Simulation summary

| crystal | case | functional | remark | highest zone-center phonon frequency [cm-1] | lab value |
|---|---|---|---|---|---|
| ClNa | ε_biax = +1.5% in the (001) plane | optB88-vdW | without LO-TO splitting | 187 | ClNa (Fm-3m): highest zone-centre phonon = 164 cm⁻¹ (film, far-infrared transmission) |